Calculated properties

hexagonal intermetallic La7Pd3 [P6_3mc] by BEEF-vdW -> crystallographic density Dx 6.83 g/cc, DOS at the Fermi level 1.32 per eV per atom
tetragonal magnesium cadmium telluride (MgCd3Te4) [I-42m] by r²SCAN+rVV10 -> calculated energy band gap 1.64 eV
monoclinic niobium oxytriiodide(001) surface [C2] by r²SCAN+rVV10 -> surface energy per unit area 0.14 J/m²
monoclinic lithium molybdenum oxide (Li4MoO5) [C2/c] by r²SCAN+U -> atomic volume 10.1 Å3/atom [observed: Li4MoO5 (P-1): volume = 8.91 Å³/atom (diffraction)]